DFT results

[DFT-HSE06] InGa6P7 (Imm2), neutral Ga vacancy (site 3 of 3), 28-atom cell: calculated largest E_g near the Fermi energy = 1.385 eV, calculated energy separation between the highest filled and lowest empty states = 0.000 eV
[PBE0+SOC] MgCd4S3Te2 (I-4m2), neutral Te vacancy, 30-atom cell: calculated largest E_g near the Fermi energy = 2.228 eV, calculated energy separation between the highest filled and lowest empty states = 2.228 eV
[DSH] Ga5AlN4P2 (No. 146), neutral N_i, 24-atom simulation cell: calculated largest E_g near the Fermi energy = 1.815 eV, calculated energy separation between the highest filled and lowest empty states = 1.815 eV, cell spin magnetic moment = 1 μB, maximum atom-resolved spin moment = 0.410 μB
[DFT-PBEsol] Ba2SiS4 (P21/m), neutral Ba vacancy (8-fold site), 28-atom cell (remark: doubtful: the moment doesn't fit the electron count, so bands are partly filled on this k-mesh): calculated largest E_g near the Fermi energy = 2.992 eV, calculated energy separation between the highest filled and lowest empty states = 0.000 eV
[DFT-HSE06] In3GaP4 (No. 160), Si_P (site 4 of 8), site fraction 1/24: calculated largest E_g near the Fermi energy = 0.839 eV, calculated energy separation between the highest filled and lowest empty states = 0.000 eV [measured: In0.75Ga0.25P (P63mc): band gap = 1.6 eV (nanostructure, 10 K, photoluminescence assigned to band-to-band emission)]
[DFT-PBEsol] LiF2H (No. 194): calculated largest E_g near the Fermi energy = 8.120 eV, calculated energy separation between the highest filled and lowest empty states = 8.120 eV
[DD-r²SCANH] YLuO3 (No. 148), Sr_Y, site fraction 1/6: calculated largest E_g near the Fermi energy = 5.663 eV, calculated energy separation between the highest filled and lowest empty states = 0.837 eV, cell spin magnetic moment = 1 μB, maximum atom-resolved spin moment = 0.288 μB
[DFT-HSE06] AgNiSO4F (No. 2): calculated largest E_g near the Fermi energy = 4.807 eV, calculated energy separation between the highest filled and lowest empty states = 4.807 eV, maximum atom-resolved spin moment = 1.775 μB
[HISS] CaSeO3 (No. 14): calculated largest E_g near the Fermi energy = 6.631 eV, calculated energy separation between the highest filled and lowest empty states = 6.631 eV
[r²SCAN+D3(BJ)-ATM] AgCd2GaSe4 (No. 121): calculated largest E_g near the Fermi energy = 0.885 eV, calculated energy separation between the highest filled and lowest empty states = 0.885 eV [measured: AgCd2GaSe4 (phase not stated): band gap = 1.74 eV (77 K, approximate value)]
[HLE16] Sc2TiVO6 (R3) (remark: not the ground state): calculated largest E_g near the Fermi energy = 2.265 eV, calculated energy separation between the highest filled and lowest empty states = 0.508 eV
[HSEsol] Pb5SnTe6 (P2/m): calculated largest E_g near the Fermi energy = 0.835 eV, calculated energy separation between the highest filled and lowest empty states = 0.835 eV
[HISS] CsNa2SbSe4 (No. 121): calculated largest E_g near the Fermi energy = 3.099 eV, calculated energy separation between the highest filled and lowest empty states = 3.099 eV
[DSH] Ba2ThCu2S5 (No. 12), neutral S_Cu, 30-atom simulation cell (remark: doubtful): calculated largest E_g near the Fermi energy = 1.838 eV [measured: undoped Ba2ThCu2S5 (C2/m): band gap = 1.86 eV (single crystal, single-crystal optical measurement)]
[DD-r²SCANH] ZrV2O7 (Pa-3), Bi substituting for Zr, 1 in 4: calculated largest E_g near the Fermi energy = 1.896 eV, calculated energy separation between the highest filled and lowest empty states = 1.795 eV, cell spin magnetic moment = 1 μB, maximum atom-resolved spin moment = 0.236 μB [measured: undoped ZrV2O7 (Pa-3): optical gap = 2.05 eV (ceramic, 298 K, UV-vis absorption)]
[DFT-HSE06] SrPtWO6 (No. 149): calculated largest E_g near the Fermi energy = 3.472 eV, calculated energy separation between the highest filled and lowest empty states = 3.472 eV
[rVV10] WMo3Se3Te5 (P1), neutral Mo-on-Te antisite (site 2 of 5), 24-atom cell (remark: doubtful: it relaxed to a cell whose proportions differ from the given one's by over 8%): calculated largest E_g near the Fermi energy = 0.200 eV, calculated energy separation between the highest filled and lowest empty states = 0.000 eV
[DFT-HSE06] Sr3Sc2Cu2O5Se2 (No. 139), Sb_Se, site fraction 1/4: calculated largest E_g near the Fermi energy = 2.110 eV, calculated energy separation between the highest filled and lowest empty states = 0.000 eV [measured: undoped Sr3Sc2Cu2O5Se2 (I4/mmm): band gap = 2.9 eV]
[DFT-PBEsol] K2HfPoO6 (No. 225), neutral v_K, 30-atom simulation cell: calculated largest E_g near the Fermi energy = 2.579 eV, calculated energy separation between the highest filled and lowest empty states = 0.000 eV
[LC-ωPBE] Cs2Mn3Te4 (No. 72) (remark: not the ground state): calculated largest E_g near the Fermi energy = 6.539 eV, calculated energy separation between the highest filled and lowest empty states = 6.539 eV, maximum atom-resolved spin moment = 4.676 μB
[DFT-HSE06] K2Te5 (No. 12): calculated largest E_g near the Fermi energy = 0.849 eV, calculated energy separation between the highest filled and lowest empty states = 0.849 eV
[r²SCAN+D3(BJ)] CdHgTe2 (No. 14), neutral v_Cd, 32-atom simulation cell: calculated largest E_g near the Fermi energy = 0.986 eV, calculated energy separation between the highest filled and lowest empty states = 0.986 eV
[DFT-HSE06] PbCd5S3Se3 (No. 8), neutral Se_i, 36-atom simulation cell: calculated largest E_g near the Fermi energy = 1.603 eV, calculated energy separation between the highest filled and lowest empty states = 1.603 eV
[TASK] KHgTlTe (No. 216): calculated largest E_g near the Fermi energy = 2.201 eV, calculated energy separation between the highest filled and lowest empty states = 2.201 eV
[rVV10] stibnite Sb2S3, W_Sb (5-fold site), site fraction 1/16: calculated largest E_g near the Fermi energy = 0.683 eV, calculated energy separation between the highest filled and lowest empty states = 0.000 eV [measured: undoped Sb2S3 (antimonite, Pnma): band gap = 1.7 eV]
[DFT-HSE06] VOF (No. 62): calculated largest E_g near the Fermi energy = 3.057 eV, calculated energy separation between the highest filled and lowest empty states = 3.057 eV, maximum atom-resolved spin moment = 1.702 μB
[r²SCAN+D3(BJ)-ATM] BaAu2O2 (No. 141), neutral v_Au, 30-atom simulation cell: calculated largest E_g near the Fermi energy = 2.424 eV, calculated energy separation between the highest filled and lowest empty states = 0.000 eV
[DD-RSH-CAM] Bi3InSe6 (No. 8): calculated largest E_g near the Fermi energy = 0.862 eV, calculated energy separation between the highest filled and lowest empty states = 0.862 eV [measured: Bi1.5In0.5Se3 (alloy, R-3m): band gap = 0.6 eV (film, optical)]
[r²SCAN+D3(BJ)] In6Ga2Se7S (No. 156): calculated largest E_g near the Fermi energy = 0.797 eV, calculated energy separation between the highest filled and lowest empty states = 0.797 eV
[DFT-HSE06] Na5HCl4 (I4/mmm): calculated largest E_g near the Fermi energy = 4.778 eV, calculated energy separation between the highest filled and lowest empty states = 4.778 eV
[DFT (LDA)] CsNa2As (Pmmn), neutral As vacancy, 32-atom cell: calculated largest E_g near the Fermi energy = 0.393 eV, calculated energy separation between the highest filled and lowest empty states = 0.000 eV
[B3LYP] CdZnSSe (No. 160): calculated largest E_g near the Fermi energy = 1.848 eV, calculated energy separation between the highest filled and lowest empty states = 1.848 eV [measured: Cd0.5Zn0.5S0.5Se0.5 (wurtzite, P63mc): band gap = 2.43 eV (film, 300 K, optical transmission)]